First-principles data

Crystal  Space group  System  Method  Remark  Result  experimental value
monoclinic InGaO3  C2/m  -  PBE  -  atomic volume 12.8 Å³ per atom  InGaO3 (P63/mmc): volume = 11.42 Å³/atom (diffraction)
RhCo  P-6m2  -  PET-OMat-S (machine-learned potential)  -  bulk modulus B0 140 GPa  -
In2Ga2AlAs5  Imm2  -  PET-OMAD-S (machine-learned potential)  -  ΔEf -0.27 eV/atom  -
LaCe7  Fm-3m  -  PET-OMat-S (machine-learned potential)  -  atomic volume 27.3 Å³ per atom  -
MgCdSn2O6  Cm  -  PBE  doubtful  hole eff. mass (directional harmonic avg.) 4.779 m_e  -
Sr3CaSi8  R32  -  HSEsol  -  theoretical HOMO-LUMO gap 0.000 eV  -
L12 NbCo3  -  Ta_Nb center, 1 out of 8  PBEsol  -  substitution energy -0.24 eV  -
Co2RuNi2Si10  Imm2  -  PBE  -  average distance from Ru to its 8 nearest neighbors 2.431 Å  -